Calculations on CuSb₂Sr (P4/nmm) (fixed CaCuSb₂ cell) with DFT-LDA yield an electronic density of states near the Fermi level (within about 0.2 eV) of 0.438 states/eV per atom.
With DFT (PBEsol), we obtain for Al₃C₂HfN₂ (C2/m) (fixed HfMo₃C₂N₂ cell) an electronic density of states near the Fermi level (within about 0.2 eV) of 0.260 states/eV per atom.
Calculations on Pt₄Si₅V (P3m1) (+2.4% (0001) biaxial strain, out-of-plane dimension fixed) with SCAN+rVV10 yield an electronic density of states near the Fermi level (within about 0.2 eV) of 0.325 states/eV per atom, an energy relative to the unstrained structure of 22.43 meV per atom and an average in-plane stress (tensile positive) of 9.337 GPa.
With r2SCAN meta-GGA, we obtain for CaCoSn (P4/nmm) an electronic density of states near the Fermi level (within about 0.2 eV) of 0.681 states/eV per atom, a spin polarization near EF of -19.04 % and a maximum local spin moment of 1.369 Bohr magnetons.
With HSE06 hybrid DFT, we obtain for Sn2Cd2SeTe3 (I4/mmm) an electronic density of states near the Fermi level (within about 0.2 eV) of 0.156 states/eV per atom.
Calculations on NpFe2Si2 (I4/mmm) (+3% biaxial strain in the (001) plane) with DFT-LDA yield an electronic density of states near the Fermi level (within about 0.2 eV) of 2.327 states/eV per atom, a spin polarization near EF of 73.64 % and a maximum local spin moment of 3.132 Bohr magnetons.
Calculations on PSe₅Zr₄ (C2/m) (+2.4% (001) biaxial strain) with DFT (PBEsol) yield an electronic density of states near the Fermi level (within about 0.2 eV) of 0.361 states/eV per atom, an energy relative to the unstrained structure of 12.21 meV per atom and an average in-plane stress (tensile positive) of 3.536 GPa.
Calculations on tungsten hemiboride (I4/mcm) (uniaxial strain ∥ [001]: -2.25%) with HSE06 hybrid DFT yield an electronic density of states near the Fermi level (within about 0.2 eV) of 0.454 states/eV per atom, an energy relative to the unstrained structure of 9.224 meV per atom and a stress along the uniaxial loading direction (positive for tension) of -10.94 GPa.
With SCAN, we obtain for stannite Cu2MnSnS4 (I-42m) an electronic density of states near the Fermi level (within about 0.2 eV) of 0.056 states/eV per atom, a spin polarization near EF of 35.11 % and a maximum local spin moment of 4.234 Bohr magnetons. As measured, it has an ordered moment of 4.28 μB (for Mn, at 2 K, by neutron diffraction, on a single crystal).
With HSE06 hybrid DFT, we obtain for Cd₄Se₄SnTe (R3m) (+2.4% (0001) biaxial strain) an electronic density of states near the Fermi level (within about 0.2 eV) of 0.103 states/eV per atom.
With rMS-RPBEl, we obtain for Cr₂V (P2₁/m) (fixed VMo₂ cell) an electronic density of states near the Fermi level (within about 0.2 eV) of 0.929 states/eV per atom.
With r2SCAN meta-GGA, we obtain for CoCuPtTi (Pmmm) (P = 6 GPa) an electronic density of states near the Fermi level (within about 0.2 eV) of 0.234 states/eV per atom and an average vF of 3.669 10⁵ m/s.
Calculations on Lu2FeO4 (I4/mmm) (on the lattice of La2FeO4) with r2SCAN meta-GGA yield an electronic density of states near the Fermi level (within about 0.2 eV) of 0.243 states/eV per atom, a spin polarization near EF of -57.61 % and a maximum local spin moment of 3.367 Bohr magnetons.
With HSE06 hybrid DFT, we obtain for CHf₂Se MAX phase (+2.4% (0001) biaxial strain) an electronic density of states near the Fermi level (within about 0.2 eV) of 0.132 states/eV per atom.
With DFT (PBEsol), we obtain for H₆NiRb₃ (Fm3̄m) an electronic density of states near the Fermi level (within about 0.2 eV) of 0.318 states/eV per atom, a polycrystalline shear modulus in the Voigt-Reuss-Hill approximation of 10.91 GPa, a polycrystalline Young's modulus (Hill) of 27.83 GPa, an elastic stiffness c11 of 35.50 GPa, an elastic stiffness c12 of 13.31 GPa and an elastic stiffness c44 of 10.78 GPa.
Calculations on K₂O₆TaZr (Fm3̄m) (+2.25% (001) biaxial strain, out-of-plane dimension fixed) with HSE06 hybrid DFT yield an electronic density of states near the Fermi level (within about 0.2 eV) of 0.469 states/eV per atom, an energy relative to the unstrained structure of 17.64 meV per atom and an average in-plane stress (tensile positive) of 8.629 GPa.